Calculated properties

Sn2CoF11 [Ibam] by r2SCAN+U -> E_above_hull 118 meV/atom, density ρ 4.57 g/cc, SOC-corrected formation energy -2.372 eV/atom
Fe4WMg [F-43m] by r²SCAN -> Re εr at 633 nm wavelength 5.9, ε2 at 633 nm 25
Zn16RhSc2 [R3m] by r²SCAN -> mean atomic volume 14.8 Å³ per atom
Ni2Mg2La [I4/mmm] by r²SCAN -> shear modulus 19.5 GPa, elastic modulus 53.2 GPa, Poisson's ratio ν 0.37, density ρ 5.20 g/cc, B 66.9 GPa, A^U 0.35
kalininite (zinc thiochromite) by r2SCAN with spin–orbit coupling -> spin magnetisation 0.56 T; vs measured: saturation moment per atom 0.8571 μB (single crystal, in a saturating field, 1.5 K, pulsed-field magnetisation)
Hg2F5 [P-1] by r²SCAN -> me* 6.30 m_0
PtV2Ta [Ama2] by r²SCAN -> highest spin moment in any atom-centred sphere 1.26 Bohr magnetons, avg. spin splitting (VBM − 1 eV to VBM) 0.025 eV, average spin splitting in the lowest 1 eV of unoccupied states 0.045 eV, max. current spin polarization P_max 14 %, energy difference E_non-AM − EAM between the most stable non-altermagnetic and altermagnetic orders 36 meV per magnetic atom
AlFe5Mn2 [I4/mmm] by r²SCAN -> unscreened intraband plasma energy 2.96 eV, smallest principal value of unscreened ħω_p 2.17 eV, plasmonic quality factor −ε1/ε2 at 633 nm 0.20, solar absorptivity of the opaque material 38 %, VLT (10 nm film) 17 %, average interband contribution to Im(ε) in the 800–2500 nm range 46
CuCoYSi2 [I-4m2] by r²SCAN -> average Bader volume of Y 14.5 Å^3, average Bader volume of Co 14.1 Å^3, average Bader volume of Cu 13.8 Å^3, average Bader volume of Si 16.9 Å^3
Y3CmV4O16 [C222] by r²SCAN -> conduction-band effective mass along a 0.99 m_0, electron effective mass me* along the b direction 1.3 m_0, me*[001] 1.4 m_0
Nd3Ba3NaSi6O20 [Ama2] by HSE (remark: 4f levels left out) -> calculated band gap 6.30 eV
Ba2MgIn3 [Cm] by r²SCAN -> unscreened intraband plasma energy 2.65 eV, smallest principal value of unscreened ħω_p 2.29 eV, lowest plasmon energy ħω_pl 10.17 eV, solar absorptivity of the opaque material 45 %, VLT (10 nm film) 21 %, width of the hyperbolic frequency range 0.00 eV